First-principles data

Crystal & Space group & System & experiment & Theory & Remark & Result \\
\hline
LiAlCl2Br2 & Cm, No. 8 & - & - & PET-OMAD-S+D3(BJ) (machine-learned potential) & without LO-TO splitting & highest zone-center phonon frequency 418 cm-1 \\
Y3In4AlN8 & C222, No. 21 & uniaxial ε_[100] = +4.5%, ε_⊥ = 0 & - & DFT (PBEsol) & - & mean distance to the nearest neighbour 2.252 Å; shortest distance from Al to its first shell of neighbours 2.077 Å; longest distance from Al to its first shell of neighbours 2.322 Å \\
PbCaCu2Se4 & P4/mmm, No. 123 & - & - & DFT (PBE) & - & density 5.960 g/cm³; mean distance to the nearest neighbour 2.639 Å; lattice constant a 4.876 Å; lattice constant c 8.088 Å; mean distance from the Pb site to its 8 nearest neighbours 3.215 Å \\
CrTiCN & P4/mmm, No. 123 & - & - & hybrid DFT (HSE06) & - & net magnetic moment 0.6 μB/atom \\
Mo3WS8 & Imm2 & +1% biaxial strain in the (010) plane & - & rev-vdW-DF2 & - & volume 18 Å³/atom \\
Rb2AgSb & Cmcm, No. 63 & (100)-plane biaxial strain: +0.8% & - & DFT (LDA) & doubtful & hole mass (harmonic mean over directions) 1.901 m_e \\
B2 RhAl & Pm-3m & - & - & DFT (PBEsol) & doubtful & mean Fermi velocity 5.151 10⁵ m/s \\
Mn2FeNi3 & Pmmm & -3% uniaxial strain along [100], other dimensions held & - & DFT (PBEsol) & - & mean distance to the nearest neighbour 2.359 Å; shortest distance from Fe to its first shell of neighbours 2.359 Å; longest distance from Fe to its first shell of neighbours 2.464 Å \\
zinc sulphide & P63/mmc, No. 194 & - & - & rev-vdW-DF2 & doubtful: it includes the strain energy of another functional's geometry & energy relative to the P63mc (form 1) structure 301.0 meV/atom \\
MgZnSi2O6 & C2/c & - & - & rSCAN & - & mean electron effective mass 0.46 m_e \\
Mn2AlF9 & C2/c & - & - & PBE+U & - & net magnetic moment 0.7 μB/atom \\
NbMoSe2Te2 & P2/m, No. 10 & - & - & SevenNet-l3i5 (machine-learned potential) & without LO-TO splitting & highest zone-center phonon frequency 257 cm-1 \\
SrLi4CTe & R3m, No. 160 & - & - & PET-MAD-S 1.6 (machine-learned potential) & without LO-TO splitting & highest zone-center phonon frequency 513 cm-1 \\
zirconium diselenide & - & 2D slab & - & DFT (PBE) & - & formation energy -1.4 eV/atom \\
SnPb2SeTe2 & P-3m1, No. 164 & +2.4% [11-20] uniaxial strain & - & DFT (PBEsol) & - & energy relative to the unstrained cell 2.897 meV/atom; uniaxial stress, positive in tension 1.262 GPa \\
BiSbTe3 & - & 2D slab & - & DFT (PBE) & - & lowest optical phonon at the zone centre (negative if imaginary) 40.25 cm⁻¹ \\
nickel & - & - & C12 154.9 GPa (fcc, 298 K), C44 125 GPa (single crystal, 300 K), ordered moment 0.62 μB (for Ni, neutron scattering), Poisson's ratio 0.31 (polycrystal, 295 K), longitudinal speed of sound 6.04 km/s (polycrystal, 295 K), transverse speed of sound 3000 m/s (298 K) & DFT (PBE) & - & elastic constant C12 158.7 GPa; elastic constant C44 129.9 GPa; largest spin moment on one atom 0.627 μB; Poisson's ratio (Hill average) 0.295; longitudinal speed of sound in a polycrystal 5.996 km/s; transverse speed of sound in a polycrystal 3.235 km/s \\
HfCrN2 & P-6m2, No. 187 & - & - & PET-OMat-S (machine-learned potential) & - & shear modulus (Hill average) 153.5 GPa; Young's modulus (Hill average) 391.0 GPa; elastic constant C11 428.1 GPa; elastic constant C12 161.6 GPa; elastic constant C13 192.7 GPa; elastic constant C33 720.1 GPa \\
nickel thiophosphate & C2/m, No. 12 & - & ordered moment 1.05 μB (monoclinic layered honeycomb, for Ni, quoted from earlier experiment) & LDA+U & - & largest spin moment on one atom 1.375 μB \\
Ca2ZrHfO6 & R3m, No. 160 & - & - & SCAN & - & hole mass (harmonic mean over directions) 1.504 m_e \\
HgZrO2Se & P4/mmm, No. 123 & - & - & DFT (PBEsol) & - & volume 18 Å³/atom \\
Cr4ZnSiC2 & P-6m2, No. 187 & - & - & DFT (PBEsol) & - & lattice constant a 2.823 Å; lattice constant c 12.19 Å; density 6.429 g/cm³; mean distance to the nearest neighbour 2.095 Å; shortest distance from C to its first shell of neighbours 1.921 Å; longest distance from C to its first shell of neighbours 1.972 Å \\
Mg3Cu2O4Cl2 & I4/mmm, No. 139 & 3 GPa & - & revTPSS & - & density of states within about 0.4 eV of the Fermi level 0.143 states/eV per atom \\
Mg2Cd3O5 & Imm2 & - & - & HSE03 & - & theoretical band gap 1.7 eV \\
ScGaAl2N4 & P3m1 & P3m1 order with 30% unlike pairs & - & DFT (r2SCAN) & doubtful: it includes the strain energy of another functional's geometry & formation energy -1.4 eV/atom \\
MnSnO4 & Cmmm, No. 65 & - & - & mBJ & - & net magnetic moment 0.5 μB/atom \\
ScSi2TaO8 & I-4, No. 82 & - & - & DFT (PBE) & doubtful & mean electron effective mass 5.63 m_e \\
PbSnO2S & P4/mmm, No. 123 & - & - & SevenNet-l3i5 (machine-learned potential) & - & volume 17 Å³/atom \\
Sc3Al2N5 & R-3m & -1% uniaxial strain along [0001] & - & DFT (PBEsol) & - & energy relative to the unstrained cell 1.555 meV/atom; uniaxial stress, positive in tension -4.750 GPa \\
Y11Co4In9 & Cmmm, No. 65 & - & - & DFT (PBE) & - & formation energy -0.5 eV/atom \\
willemite-II silicon nitride & I-43d, No. 220 & (111)-plane biaxial strain: -0.5% & unstrained Si3N4 (P63/m): volume 10.39 Å³/atom (150 K, diffraction) & SevenNet-0 (machine-learned potential) & - & volume 10 Å³/atom \\
magnesium metatitanate & P4mm, No. 99 & - & MgTiO3 (R-3): highest zone-centre phonon 714 cm⁻¹ (powder, 293 K, Raman spectroscopy) & r²SCAN+D3(BJ)-ATM & without LO-TO splitting & highest zone-center phonon frequency 828 cm-1 \\